{"formula": "1T-PtS2", "sg": "P-3m1", "case": "+3% biaxial strain in the (10-10) plane", "xc": "SCAN+rVV10", "mean atomic volume [Å^3/atom]": 19.8, "expt.": "unstrained PtS2 (P-3m1): volume 18.26 Å³/atom (diffraction)"}
{"formula": "TaTi2MoP4", "sg": "Pmm2, orthorhombic", "xc": "GGA-PBEsol", "average DOS within approximately ±0.2 eV of the Fermi level [states/eV per atom]": 0.640, "spin polarisation in the vicinity of the Fermi level [%]": -14.11, "G_H [GPa]": 108.7, "isotropic Young's modulus in the Voigt–Reuss–Hill (VRH) scheme [GPa]": 271.0, "maximum site-projected spin moment [Bohr magnetons]": 0.200, "ν_H": 0.246}
{"formula": "Cu2GaBSe4", "sg": "I-4, tetragonal", "xc": "PET-OMAD-S (machine-learned potential)", "transverse sound velocity v_t of the polycrystalline aggregate [km s⁻¹]": 2.495, "elastic Debye temperature θ_D [K]": 311.5}
{"formula": "Cu2B2STeSe2", "sg": "C2, monoclinic", "xc": "r2SCAN+D3(BJ)", "calculated band gap E_g [eV]": 1.33}
{"formula": "Cu2SiO3", "sg": "Cmc2_1, orthorhombic", "case": "under biaxial strain of -0.8% in the (100) plane", "xc": "rVV10", "distance from Cu to its farthest first-shell neighbor [Å]": 1.895, "relative change in the (100) interplanar spacing [%]": 1.173}
{"formula": "BaPbS2", "sg": "Pm, monoclinic", "xc": "optB88-vdW", "m_e* [mₑ]": 0.29}
{"formula": "PdNiTe4", "sg": "P2/m, monoclinic", "xc": "N12-SX", "calculated band gap E_g [eV]": 0.00}
{"formula": "2H-CuAlO2", "case": "uniaxially strained by -4.5% along [1-100]", "xc": "MS-B86bl", "strain energy per atom [meV atom⁻¹]": 19.25, "σ_uniaxial (tensile > 0) [GPa]": -13.38}